{"compound": "LaTaN2O", "space_group": "P4mm", "method": "HSE", "cell volume per atom [Å^3/atom]": 13.5}
{"compound": "Y5CoPd4", "space_group": "P4/mmm, no. 123", "system": "on the lattice of Y5CoAg4", "method": "HSE", "density of states within about 0.2 eV of the Fermi energy [states/eV per atom]": 0.496, "spin polarization near the Fermi level [%]": -0.16, "largest local magnetic moment (spin contribution) [Bohr magnetons]": 1.789}
{"compound": "La3Ni2N6", "space_group": "I4/mmm", "system": "at 6 GPa", "method": "PBEsol+DMFT", "maximum long-time d-shell magnetic moment in the paramagnetic phase [Bohr magnetons]": 0.000, "largest instantaneous d-shell moment m_inst [Bohr magnetons]": 1.108, "quasiparticle mass enhancement": 1.035}
{"compound": "Ge3SSe3Te2", "space_group": "P3m1, no. 156", "system": "-1.2% biaxial strain in the (0001) plane", "method": "DFT-LDA", "density of states within about 0.2 eV of the Fermi energy [states/eV per atom]": 0.530}
{"compound": "K4NiPdS4", "space_group": "C2/m, no. 12", "system": "-3.6% biaxial strain in the (001) plane, other dimensions held", "method": "GGA-PBEsol", "ΔE vs. the undeformed cell [meV/atom]": 16.54, "⟨σ∥⟩ (tension positive) [GPa]": -3.393}
{"compound": "MgZn2Cl6", "space_group": "C2/m", "system": "-0.75% biaxial strain in the (001) plane", "method": "HSE06+BSE", "binding energy of the first direct exciton [eV]": 1.024, "refractive index at λ = 589 nm from the Bethe–Salpeter equation": 1.965}
{"compound": "hexagonal ZnS", "system": "+3% biaxial strain in the (11-20) plane", "method": "r²SCAN", "cell volume per atom [Å^3/atom]": 20.2, "measured": "unstrained ZnS (P63mc): volume = 19.81 Å³/atom (diffraction)"}
{"compound": "Ge3Si", "space_group": "P21/m, no. 11", "method": "DFT-LDA", "remark": "without LO-TO splitting", "top zone-centre optical mode [cm^-1]": 477}